Computed values

When Ba₃SnS₄O in R3m, no. 160 is calculated with MACE-MPA-0 (machine-learned potential), the softest optical mode frequency at q = 0 (negative if unstable) is 45.46 1/cm.
We ran r2SCAN+SOC on Au₆LiAg in Cmmm, no. 65 and found that its E_f is -0.2 eV/atom.
We ran SevenNet-l3i5+D3(BJ) (machine-learned potential) on Li₂TeF₆ in P3̄1m, no. 162 and found that its mean atomic volume is 12 Å³/atom.
We ran PET-MAD-S 1.6 (machine-learned potential) on CaAuAgSiGe in C222₁, no. 20 and found that its mean atomic volume is 20 Å³/atom.
When Sr2H4SeS3 in Cm (-3% uniaxial strain along [001]) is calculated with evGW0@PBEsol, the theoretical bandgap is 5.3 eV.
We ran SevenNet-l3i5 (machine-learned potential) on RbTaF₆ in Fm3̄m, no. 225 (remark: without LO-TO splitting) and found that its highest optical phonon frequency at Γ is 680 1/cm.
We ran GGA-PBEsol on PdPbF6 in R-3 (+1% biaxial strain in the (0001) plane) and found that its theoretical bandgap is 1.6 eV.
When K₂BaCd₂O₄ in C2/m, no. 12 is calculated with GGA-PBEsol (remark: without LO-TO splitting), the highest optical phonon frequency at Γ is 491 1/cm.
When In₄NAs₂Sb in I4̄2m, no. 121 (pressurized to 0.5 GPa) is calculated with r²SCAN (remark: without LO-TO splitting), the highest optical phonon frequency at Γ is 480 1/cm.
We ran MACE-MPA-0 (machine-learned potential) on YbNi2Si2 in I4/mmm (+1.5% biaxial strain in the (100) plane, other dimensions held) and found that its softest optical mode frequency at q = 0 (negative if unstable) is 120.9 1/cm.
We ran DFT-LDA on rhombohedral S in R3̄, no. 148 and found that its mean atomic volume is 20 Å³/atom. As measured, S (R-3) has a volume of 23.56 Å³/atom (183 K, diffraction).
We ran r²SCAN on Cd₆HfO₈ in Fm3̄m, no. 225 (remark: doubtful) and found that its average high-frequency dielectric constant is 4.946 and its long-wavelength refractive index n∞ averaged over polarisation directions is 2.224.
We ran GGA-PBEsol on ordered Mg₀.₂₅Hg₀.₂₅Zn₀.₅Te in I4̄2m, no. 121 and found that its E_f is -0.4 eV/atom.
When Al4P3As in P-4m2 is calculated with MN12-SX, the theoretical bandgap is 2.1 eV.
We ran PET-OMat-S (machine-learned potential) on RuCo2NiSi8 in P4/mmm and found that its softest optical mode frequency at q = 0 (negative if unstable) is 147.8 1/cm.
We ran HSE on GaAl₂BSb₄ in Pm, no. 6 and found that its longitudinal sound velocity vl (polycrystalline) is 4.866 km/s, its isotropic aggregate VS is 2.862 km/s and its θD from elastic constants is 318.5 K.
We ran HSE06+D3(BJ) on MgVI₄ in R3̄m, no. 166 (+2.4% uniaxial deformation along [112̄0]) and found that its largest local magnetic moment (spin contribution) is 2.821 μ_B, its strain energy Es is 2.857 meV/atom and its tension-positive uniaxial stress is 1.201 GPa.
When Nb₄WCr in P4/mmm, no. 123 is calculated with SevenNet-l3i5 (machine-learned potential), the single-crystal elastic constant C44 is 20.64 GPa, the Poisson's ratio (Voigt–Reuss–Hill average) is 0.430, the longitudinal sound velocity vl (polycrystalline) is 4.871 km/s, the isotropic aggregate VS is 1.706 km/s and the θD from elastic constants is 224.9 K.
We ran HSE on KAg₂InCl₆ in R3̄, no. 148 and found that its theoretical lowest direct bandgap is 3.919 eV.
When ordered Hg₀.₇₅Mg₀.₂₅S in P4̄3m, no. 215 is calculated with GGA-PBEsol, the mean atomic volume is 25 Å³/atom.
We ran MS2 on AgP₂ in P2₁/c, no. 14 (+2% equibiaxial strain in (100)) and found that its theoretical lowest direct bandgap is 1.058 eV.
We ran r2SCAN+D3(BJ) on In₂BiSbS₂ in Cm, no. 8 (uniaxial ε_[010] = -3%, ε⊥ = 0) (remark: without LO-TO splitting) and found that its highest optical phonon frequency at Γ is 282 1/cm.
When ordered Sn₀.₂₅Ge₀.₇₅S₀.₂₅Te₀.₇₅ in Pm, no. 6 is calculated with GGA-PBEsol (remark: without LO-TO splitting), the highest optical phonon frequency at Γ is 202 1/cm.
When La₂Pd₂PAsO₂ in P4mm, no. 99 is calculated with HSE, the theoretical bandgap is 0.0 eV.